K4H2ClBr (#10), under 4 GPa | r2SCAN+D3(BJ) | lowest Γ-point phonon frequency excluding acoustic modes (imaginary reported as negative): 49.51 1/cm | ⟨ε_∞⟩: 2.638 | isotropically averaged refractive index n(λ → ∞): 1.624
Mg2YSi2 (#123), biaxially strained by +1.6% in the (001) plane, cell otherwise fixed | HSEsol | lowest Γ-point phonon frequency excluding acoustic modes (imaginary reported as negative): 139.1 1/cm
orthorhombic tin monosulfide (#62), -2% isotropic strain within the (100) plane | r²SCAN | lowest Γ-point phonon frequency excluding acoustic modes (imaginary reported as negative): 35.77 1/cm | lattice thermal conductivity (κ_xx + κ_yy + κ_zz)/3 at 300 K: 2.830 W m-1 K-1 | directionally averaged lattice thermal conductivity at 300 K without isotope scattering: 2.905 W m-1 K-1 [observed: unstrained SnS (Pnma): thermal conductivity 1.918 W/(m K) (polycrystal, 99% dense, 323 K, total conductivity from thermal diffusivity)]
Mg4AlSn (#123) | PET-OMAD-S (machine-learned potential) | lowest Γ-point phonon frequency excluding acoustic modes (imaginary reported as negative): 82.36 1/cm